Crystal  Space group  Case  observed  Theory  Remark  Result
orthorhombic Hf2NbN3 (hafnium niobium nitride)  Cmcm, No. 63  -  -  LDA  -  DOS near EF (about ±0.4 eV) 0.370 states/eV per atom
pyrite-type osmium(IV) sulfide  Pa-3, No. 205  -  formation enthalpy -35 kcal/mol (298 K)  LAK  -  ΔEf -0.44 eV/atom
tetragonal Cd4SeTe3  P4/mmm, No. 123  -  -  r2SCAN  -  volume per atom 27.0 Å³ per atom
MgZnSnGeO6  R3  at 4 GPa  -  MACE-MPA-0+D3(BJ) (machine-learned potential)  -  volume per atom 10.5 Å³ per atom
trigonal Mg2ZnO3 (magnesium zinc oxide)  P-3m1, No. 164  +2% strain applied along the [0001] axis  -  PET-OMAD-S (machine-learned potential)  without LO-TO splitting  ω_max(Γ) 597 cm-1
hexagonal WMoS4 (tungsten molybdenum sulfide)  P-6m2, No. 187  -3% isotropic strain within the (0001) plane  unstrained WMoS4 (alloy, P63/mmc): band gap 1.4 eV (photoluminescence at ambient conditions)  PBEsol  -  calculated electronic band gap 0.83 eV
orthorhombic Ta5VC6 (tantalum vanadium carbide)  Pmmm, No. 47  -  -  PET-MAD-S 1.6 (machine-learned potential)  -  volume per atom 10.8 Å³ per atom
trigonal ScInN2 (scandium indium nitride)  P-3m1, No. 164  +1.2% strain applied along the [0001] axis  -  PBE  -  a-axis lattice constant 3.261 Å; c 16.12 Å; density 6.302 g cm⁻³; avg. NN distance rNN 2.303 Å; shortest N–neighbor distance in the first coordination shell 2.265 Å; maximum first-shell N–neighbour separation r_max 2.347 Å
AlBP2  -  sheet  -  PBE  -  ionization potential 5.25 eV
monoclinic Sn4S7Se  Cm, No. 8  +1.5% isotropic strain within the (100) plane  -  PBE+D3(BJ)  doubtful  me* 0.37 m0
tetragonal BaAl2ZrO6 (barium aluminum zirconium oxide)  I-42m, No. 121  -  -  HSE06@PBE  -  calculated direct band gap 4.750 eV
monoclinic Ga2TiO5 (gallium titanium oxide)  C2/c, No. 15  +1.6% strain applied along the [010] axis  -  PBE0  -  calculated direct band gap 4.838 eV
monoclinic Sn3Si5 (tin silicide)  Cm, No. 8  -1.2% strain applied along the [100] axis  -  LDA  -  maximum first-shell Sn–neighbour separation r_max 2.714 Å; mean strain normal to the load axis 0.262 %
Ag12Sn3Sb  Pmm2  -0.8% uniaxial strain along [001]  -  PET-OMat-S (machine-learned potential)  -  volume per atom 19.5 Å³ per atom
trigonal NaFe2O3 (sodium iron oxide)  P-3m1, No. 164  +1.5% strain applied along the [1-100] axis  -  r2SCAN  not the ground state  largest local magnetic moment (spin contribution) 3.925 μ_B
hcp palladium  -  -  Pd (Fm-3m): Poisson's ratio 0.39 (polycrystal, 295 K), Debye temperature 274 K (low-temperature value); Pd (fcc, Fm-3m): longitudinal speed of sound 4.54 km/s (293 K), transverse speed of sound 1.9 km/s  EAM (force field)  -  C44 28.57 GPa; Poisson's ratio (Voigt–Reuss–Hill average) 0.414; polycrystalline longitudinal sound velocity 4.458 km/s; isotropic aggregate VS 1.704 km/s; ΘD (elastic) 234.9 K
orthorhombic CrW2CN2  Amm2, No. 38  -0.5% strain applied along the [100] axis  -  PBEsol  -  maximum first-shell C–neighbour separation r_max 2.157 Å; mean strain normal to the load axis 0.099 %
ScWSiGe  Pmc21  -  -  SevenNet-l3i5 (machine-learned potential)  doubtful: it relaxed to a cell whose proportions differ from the given one's by over 8%; without LO-TO splitting  ω_max(Γ) 388 cm-1
monoclinic TaSnPt2Te8 (tantalum tin platinum telluride)  P2/m, No. 10  -  -  r2SCAN  doubtful: it relaxed to a cell whose proportions differ from the given one's by over 8%  ΔEf -0.28 eV/atom
trigonal W3VSSe7  P3m1, No. 156  -  -  PBE+D3(BJ)  -  ΔEf -0.63 eV/atom
BaSrRu2O6  Fm-3m  -0.5% biaxial strain in the (111) plane  -  LDA  -  net magnetization 0.20 μ_B/atom
monoclinic Ge3Si  C2/m, No. 12  -  -  r2SCAN  -  volume per atom 22.1 Å³ per atom
tetragonal Sr2BiNbO6 (strontium bismuth niobium oxide)  P4/mmm, No. 123  -  -  r2SCAN  -  ΔEf -2.50 eV/atom
CuGaO2  R3m  +2.25% uniaxial strain along [11-20]  unstrained CuGaO2 (R-3m): density 6.034 g/cm³ (X-ray)  PBEsol  -  a-axis lattice constant 3.228 Å; c 15.50 Å; density 5.781 g cm⁻³; avg. NN distance rNN 1.896 Å; shortest Ga–neighbor distance in the first coordination shell 1.847 Å; maximum first-shell Ga–neighbour separation r_max 1.968 Å
monoclinic GeSiO4  P2, No. 3  -  -  r2SCAN  -  calculated electronic band gap 5.11 eV
Cd3Cu2MgO6  P4mm  -  -  LDA  -  DOS near EF (about ±0.4 eV) 0.323 states/eV per atom
triclinic SbPF10  P-1, No. 2  in the unit cell of BiPF10  -  PBE+D3(BJ)  -  avg. NN distance rNN 1.747 Å; average distance from the Sb site to its 6 nearest neighbors 1.940 Å
Pb3ZrTi2O9  Pmm2  +1% biaxial strain in the (001) plane  -  PBEsol  -  volume per atom 13.4 Å³ per atom
LaTe2I2  -  2D slab  -  r2SCAN+SOC  -  electron affinity (EA) 4.56 eV
tetragonal titanium(IV) oxide (TiO2)  P42/nmc, No. 137  -  TiO2 (P42/mnm): volume 10.39 Å³/atom (300 K, diffraction)  revPBE  -  volume per atom 10.6 Å³ per atom
rhombohedral PbSnSeTe  R3m, No. 160  -  -  PBE  -  ΔEf -0.42 eV/atom
Hf2S2SeTe  P3m1  -  -  r2SCAN+D3(BJ)  -  volume per atom 24.8 Å³ per atom